Ga3As2Sb in #157, (10-10) facet, 12.3 Å thick; HISS; calculated min. direct gap: 1.766 eV
ZnSrO2 in #152, (10-10) facet, 11.4 Å thick; HSE06; calculated min. direct gap: 3.515 eV [observed: ZnSrO2 (Pnma): band gap = 3.95 eV (nanostructure, optical absorption edge)]
Ga2Si2O7 in #14; PBEsol; calculated min. direct gap: 3.820 eV
PtS2 in R-3m; HSEsol; calculated min. direct gap: 1.840 eV; harmonic average of the effective mass of holes over crystal directions: 1.250 m_0